Computed values

formula & space group & system & expt. & theory & result \\
\hline
cubic Na$_2$S & - & - & - & GGA-PBEsol & Poisson's ratio (Hill average) 0.242; longitudinal speed of sound in a polycrystal 5.355 km/s; transverse speed of sound in a polycrystal 3.122 km/s; elastic Debye temperature 362.6 K \\
A15 V3Pt & Pm-3n & - & - & GGA-PBEsol & Poisson's ratio (Hill average) 0.307; longitudinal speed of sound in a polycrystal 5.965 km/s; transverse speed of sound in a polycrystal 3.145 km/s; elastic Debye temperature 440.7 K \\
B1 YAs & - & - & - & GGA-PBEsol & Poisson's ratio (Hill average) 0.232; longitudinal speed of sound in a polycrystal 5.207 km/s; transverse speed of sound in a polycrystal 3.078 km/s; elastic Debye temperature 353.1 K \\
KTaS$_3$ & Pm$\bar{3}$m, no. 221 & - & - & GGA-PBEsol & Poisson's ratio (Hill average) 0.281; longitudinal speed of sound in a polycrystal 5.638 km/s; transverse speed of sound in a polycrystal 3.114 km/s; elastic Debye temperature 367.2 K \\
B3 BeTe & - & at 6 gigapascals & - & GGA-PBEsol & Poisson's ratio (Hill average) 0.272; longitudinal speed of sound in a polycrystal 5.056 km/s; transverse speed of sound in a polycrystal 2.828 km/s; elastic Debye temperature 343.5 K \\
rock salt LiCl & Fm$\bar{3}$m, no. 225 & - & Poisson's ratio 0.244 (single crystal, 300 K), longitudinal speed of sound 5.256 km/s (rock salt, 295 K, Hill average of single-crystal constants, ultrasonic pulse), transverse speed of sound 3.058 km/s (NaCl structure, polycrystal, derived from elastic constants and density, VRH average), Debye temperature 429 K (rocksalt, calorimetric, low-temperature limit) & GGA-PBEsol & Poisson's ratio (Hill average) 0.224; longitudinal speed of sound in a polycrystal 5.548 km/s; transverse speed of sound in a polycrystal 3.307 km/s; elastic Debye temperature 430.6 K \\
Si & - & at 6 gigapascals & Si (Fd-3m) at ambient pressure: Poisson's ratio 0.223, longitudinal speed of sound 8490 m/s (typical value), transverse speed of sound 5.41 km/s; Si (cubic, Fd-3m) at ambient pressure: Debye temperature 645 K (single crystal) & GGA-PBE & Poisson's ratio (Hill average) 0.262; longitudinal speed of sound in a polycrystal 9.078 km/s; transverse speed of sound in a polycrystal 5.156 km/s; elastic Debye temperature 636.7 K \\
W$_2$IrCu & Pmm2, no. 25 & - & - & r²SCAN & Poisson's ratio (Hill average) 0.339; longitudinal speed of sound in a polycrystal 4.988 km/s; transverse speed of sound in a polycrystal 2.464 km/s; elastic Debye temperature 338.8 K \\
rock salt RbBr & Fm$\bar{3}$m, no. 225 & at 1.5 gigapascals & RbBr (rock salt, Fm-3m) at ambient pressure: Poisson's ratio 0.298 (single crystal, 295 K, Hill average of single-crystal constants, ultrasonic pulse) & GGA-PBEsol & Poisson's ratio (Hill average) 0.335 \\
antifluorite Li$_2$S & Fm$\bar{3}$m, no. 225 & - & - & GGA-PBEsol & Poisson's ratio (Hill average) 0.187; longitudinal speed of sound in a polycrystal 7.196 km/s; transverse speed of sound in a polycrystal 4.466 km/s; elastic Debye temperature 593.5 K \\
NaCl-type MgSe & - & - & - & GGA-PBEsol & Poisson's ratio (Hill average) 0.223; longitudinal speed of sound in a polycrystal 5.425 km/s; transverse speed of sound in a polycrystal 3.240 km/s; elastic Debye temperature 391.9 K \\
vacancy-ordered double perovskite Rb$_2$WCl$_6$ & Fm$\bar{3}$m, no. 225 & - & - & GGA-PBEsol & Poisson's ratio (Hill average) 0.278; longitudinal speed of sound in a polycrystal 2.524 km/s; transverse speed of sound in a polycrystal 1.400 km/s; elastic Debye temperature 155.7 K \\
alpha-Li$_2$O & - & at 5 gigapascals & - & GGA-PBEsol & Poisson's ratio (Hill average) 0.190; longitudinal speed of sound in a polycrystal 9.870 km/s; transverse speed of sound in a polycrystal 6.109 km/s; elastic Debye temperature 1019 K \\
AuAlGa & F$\bar{4}$3m, no. 216 & 1/1 SL & - & GGA-PBEsol & Poisson's ratio (Hill average) 0.375; longitudinal speed of sound in a polycrystal 3.998 km/s; transverse speed of sound in a polycrystal 1.785 km/s; elastic Debye temperature 228.0 K \\
RhZn & Pm-3m & - & - & GGA-PBEsol & Poisson's ratio (Hill average) 0.317; longitudinal speed of sound in a polycrystal 5.417 km/s; transverse speed of sound in a polycrystal 2.802 km/s; elastic Debye temperature 395.4 K \\
zinc-blende GaP & F-43m & - & Poisson's ratio 0.31 (single crystal), longitudinal speed of sound 6.32 km/s (298 K), transverse speed of sound 3.75 km/s, Debye temperature 456 K (zincblende) & PET-OMAD-S (machine-learned potential) & Poisson's ratio (Hill average) 0.259; longitudinal speed of sound in a polycrystal 5.769 km/s; transverse speed of sound in a polycrystal 3.289 km/s; elastic Debye temperature 400.2 K \\
MgAuSb & F$\bar{4}$3m, no. 216 & - & - & GGA-PBEsol & Poisson's ratio (Hill average) 0.343; longitudinal speed of sound in a polycrystal 3.722 km/s; transverse speed of sound in a polycrystal 1.822 km/s; elastic Debye temperature 216.2 K \\
KTaSe3 & Pm-3m & - & - & GGA-PBEsol & Poisson's ratio (Hill average) 0.295; longitudinal speed of sound in a polycrystal 4.494 km/s; transverse speed of sound in a polycrystal 2.422 km/s; elastic Debye temperature 272.6 K \\
ZnSe & - & - & Poisson's ratio 0.28 (polycrystal, CVD), longitudinal speed of sound 4.27 km/s (298 K), transverse speed of sound 2.46 km/s, Debye temperature 271 K (calorimetric, low-temperature heat capacity) & GGA-PBEsol & Poisson's ratio (Hill average) 0.308; longitudinal speed of sound in a polycrystal 4.409 km/s; transverse speed of sound in a polycrystal 2.321 km/s; elastic Debye temperature 274.1 K \\
CdSe & Fm$\bar{3}$m, no. 225 & - & CdSe (P63mc): Poisson's ratio 0.37, longitudinal speed of sound 3.57 km/s (single crystal, low temperature, resonant Brillouin scattering), transverse speed of sound 1.622 km/s (polycrystal, 295 K, ultrasonic pulse-echo), Debye temperature 181 K & GGA-PBEsol & Poisson's ratio (Hill average) 0.313; longitudinal speed of sound in a polycrystal 3.975 km/s; transverse speed of sound in a polycrystal 2.074 km/s; elastic Debye temperature 244.9 K \\
hexagonal ZnS & - & -3% (11$\bar{2}$0) biaxial strain & unstrained ZnS (F-43m): longitudinal speed of sound 5.398 km/s (295 K, Voigt-Reuss-Hill average of measured elastic constants), transverse speed of sound 2.78 km/s (from the shear modulus and density); unstrained ZnS (P63mc): Poisson's ratio 0.31 (single crystal); unstrained ZnS (zinc blende, F-43m): Debye temperature 329 K (from elastic constants) & GGA-PBEsol & Poisson's ratio (Hill average) 0.340; longitudinal speed of sound in a polycrystal 5.538 km/s; transverse speed of sound in a polycrystal 2.726 km/s; elastic Debye temperature 344.1 K \\
CuAu$_3$ & Pm$\bar{3}$m, no. 221 & lattice parameters set to LiAu$_3$ values & - & GGA-PBEsol & Poisson's ratio (Hill average) 0.403; longitudinal speed of sound in a polycrystal 3.518 km/s; transverse speed of sound in a polycrystal 1.418 km/s; elastic Debye temperature 190.6 K \\
Ta2CoNi & Pmmm & - & - & GGA-PBEsol & Poisson's ratio (Hill average) 0.384; longitudinal speed of sound in a polycrystal 4.649 km/s; transverse speed of sound in a polycrystal 2.015 km/s; elastic Debye temperature 282.9 K \\
K$_3$P & Fm$\bar{3}$m, no. 225 & - & - & GGA-PBEsol & Poisson's ratio (Hill average) 0.289 \\